r2SCAN+D4 gives the orthorhombic ordered Mg0.2Zn0.8S(100) surface (space group No. 44) (5.7 Å film) an electron affinity of 3.19 eV.

vdW-DF-C09 predicts that the monoclinic Ge2SiN4(010) surface (space group No. 11) (4.5 Å film) has an electron affinity of 5.46 eV.

RPBE gives the orthorhombic Ge2Si(100) surface (space group No. 31) (3.9 Å film, hydrogen-capped) an electron affinity of 2.70 eV.

LDA gives the chalcopyrite-type ZGP(110) surface (9.7 Å film) an electron affinity of 4.77 eV. When ZnGeP2 (I-42d) is measured, the electron affinity is 3.5 eV.

r2SCAN+rVV10 gives a two-dimensional (2D) nanosheet of rhombohedral SnSb2Te4 (space group No. 166) (1 layer) an electron affinity of 4.18 eV.

LDA predicts that the wurtzite indium(III) nitride(10-10) surface (6.1 Å film) has an electron affinity of 4.90 eV. In the lab, InN (P63mc) shows an electron affinity of 5.8 eV (approximate value).

vdW-DF-cx gives a sheet of Hg2OI (space group C2/c) (1 layer) (remark: doubtful: the cell's symmetry or starting geometry may have kept it from a lower structure) an electron affinity of 3.79 eV.

PBE gives the monoclinic ScB2N3(110) surface (space group No. 12) (7.6 Å film) an electron affinity of 2.78 eV.

HSE03 gives the orthorhombic ordered InP0.4Sb0.6(100) surface (space group No. 44) (8.9 Å film) an electron affinity of 3.68 eV.

HSE06 gives a two-dimensional (2D) nanosheet of monoclinic BiPTa2O4S4 (space group No. 8) (1 layer) (remark: doubtful) an electron affinity of 3.69 eV.

PBE predicts that the trigonal Ga2Al2N3P(11-20) surface (space group No. 156) (6.6 Å film) has an electron affinity of 3.79 eV.

HSE06 gives a two-dimensional (2D) nanosheet of Hf3S5Te an electron affinity of 4.74 eV.

optB88-vdW gives the trigonal ordered In0.5Al0.5Sb(11-20) surface (space group No. 156) (6.7 Å film) an electron affinity of 4.43 eV.

PW91 predicts that the wurtzite magnesium telluride(11-20) surface (6.8 Å film) has an electron affinity of 3.00 eV.

PBEsol predicts that the rhombohedral MgCd4Se3Te2(11-20) surface (space group No. 160) (4.4 Å film) has an electron affinity of 3.59 eV.

revPBE gives the monoclinic ordered Hf0.5Zr0.5O2(001) surface (space group No. 11) (14.3 Å film) (remark: doubtful: the cells may differ in a second way, such as a distortion that only some of them made, so their differences needn't come from the stated change) an electron affinity of 2.12 eV.

PBE predicts that the wurtzite zinc(II) oxide(10-10) surface (space group No. 186) (8.4 Å film) has an electron affinity of 4.41 eV. In experiments on it, the electron affinity is 4.6 eV ((10-10) face).

PBEsol gives the rutile chromium dioxide(001) surface (5.8 Å film) an electron affinity of 5.60 eV.

PBE+D3(BJ) gives a two-dimensional (2D) nanosheet of monoclinic Ga6TeSe5 (space group No. 8) (1 layer) (remark: doubtful) an electron affinity of 3.77 eV.

r2SCAN predicts that the (110) surface of K2BrI (space group P4/mmm) (14.8 Å film) has an electron affinity of 1.50 eV.

LDA predicts that a two-dimensional (2D) nanosheet of rhombohedral CdCl2 (cadmium(II) chloride) (space group No. 166) (2 layers) has an electron affinity of 4.27 eV.

rev-vdW-DF2 gives a two-dimensional (2D) nanosheet of monoclinic ordered InSe0.5S0.5 (space group No. 6) (1 layer) an electron affinity of 4.73 eV.

HSE06@PBE predicts that a two-dimensional (2D) nanosheet of monoclinic InGa2Se3 (space group No. 8) (1 layer) (remark: doubtful) has an electron affinity of 3.72 eV.

PBE+D3(BJ) gives a two-dimensional (2D) nanosheet of tetragonal barium tetrafluorostannate (1 layer) an electron affinity of 1.41 eV.